Computed values

Formula; Symmetry; Case; Method; Remark; Result; measured
MoS₂Se₂W; -; atomically thin sheet, under an in-plane biaxial strain of +1.5%; revTPSS; -; theoretical electronic band gap 1.33 eV; -
trigonal Al₂BiP; P3m1; -; MS2; doubtful: so small a gap may close between the k-points; theoretical electronic band gap 0.05 eV; -
hexagonal ordered Ta₀.₅Nb₀.₅N; P-6; -; GGA-PBE; -; volume per atom 11.5 Å³/atom; -
orthorhombic Al₁₂NbTa₂W; Pmmm; -; PET-MAD-S 1.6 (machine-learned potential); -; compression modulus 133 GPa; -
trigonal B₅N₆Sc; P3m1; in the AlB₅N₆ lattice; GGA-PBE; -; theoretical electronic band gap 0.00 eV; -
rhombohedral Ba₂LaO₆Ta; R-3; -; GGA-PBE; -; "D_calc 6.921 g/cm³; average nearest-neighbor distance ⟨dNN⟩ 2.203 Å; lattice parameter a 6.200 Å; lattice parameter c 14.93 Å; average nearest-neighbor distance at the 6-coordinate La site 2.401 Å"; -
trigonal C₂PtRb₂; P-3m1; -; GGA-PBEsol; -; CBM effective mass 0.27 m_0; -
cubic BaZrO3; Pm-3m; -0.8% uniaxial strain along [110]; vdW-DF-cx; doubtful; harmonic average of the effective mass of holes over crystal directions 1.181 m_0; -
rhombohedral As₃Ga₄N; R3m; -; GGA-PBE; -; D(E) averaged from about 0.2 eV below to about 0.2 eV above EF 0.084 states/eV per atom; -
monoclinic CNb₆P₅; P2/m; -; GGA-PBE; -; D(E) averaged from about 0.4 eV below to about 0.4 eV above EF 0.581 states/eV per atom; -
monoclinic Al₂GeO₇Si; Cm; -; rev-vdW-DF2; -; CBM effective mass 0.44 m_0; -
tetragonal BaO₆Ru₂Sr; P4/mmm; -; optB86b-vdW; -; "D(E) averaged from about 0.2 eV below to about 0.2 eV above EF 0.532 states/eV per atom; spin polarization P close to the Fermi level 2.85 %; highest spin magnetic moment among all atomic sites 1.206 Bohr magnetons"; -
orthorhombic S₈TaW₃; Pmm2; -3% (010) biaxial strain; r²SCAN+D3(BJ); -; volume per atom 17.3 Å³/atom; -
orthorhombic GeO₄Ti; Pmmm; under uniaxial strain of +2% in the [100] direction, other dimensions fixed; WC; -; theoretical electronic band gap 1.07 eV; -
C15 HfZn₂; Fd-3m; -; r2SCAN meta-GGA; -; volume per atom 16.1 Å³/atom; volume = 16.34 Å³/atom (diffraction)
cubic cesium lead chloride; Pm-3m; -; PBE+D3; -; volume per atom 36.5 Å³/atom; volume = 35.22 Å³/atom (diffraction)
tetragonal CdSb₂Si; P4/mmm; -; GGA-PBEsol; -; D(E) averaged from about 0.2 eV below to about 0.2 eV above EF 0.473 states/eV per atom; -
GeSnO4; Cmmm; -; HSE06 hybrid DFT; -; theoretical electronic band gap 2.78 eV; -
tetragonal Al₂BiLaO₆; P4/nbm; -; vdW-DF-cx; -; formation energy -3.03 eV per atom; -
MgO (magnesium oxide); -; -; DFT-LDA; doubtful: it includes the strain energy of another functional's geometry; energy difference ΔE with respect to the wurtzite phase -140.4 meV/atom; -
tetragonal BaSrTi₂O₆ (BST50); P4/mmm; P = 12 GPa; DFT-LDA; -; "lattice parameter a 3.838 Å; lattice parameter c 7.669 Å; D_calc 6.123 g/cm³; average nearest-neighbor distance ⟨dNN⟩ 2.066 Å"; -
monoclinic GeSi₁₁; Cm; -; GFN1-xTB (tight binding); -; theoretical Eg^dir 0.612 eV; -
cubic spinel cadmium indate; -; -2% (110) biaxial strain; GGA-PBE; -; "D_calc 6.807 g/cm³; average nearest-neighbor distance ⟨dNN⟩ 2.194 Å; shortest In nearest-neighbour distance 2.190 Å; d_max from In to its first coordination shell 2.214 Å; lattice strain perpendicular to the (110) planes 1.976 %"; unstrained CdIn2O4 (spinel, Fd-3m): density = 6.92 g/cm³ (powder)
trigonal ordered CdS₀.₇₅Se₀.₂₅; P3m1; -; GGA-PBE; -; volume per atom 27.1 Å³/atom; -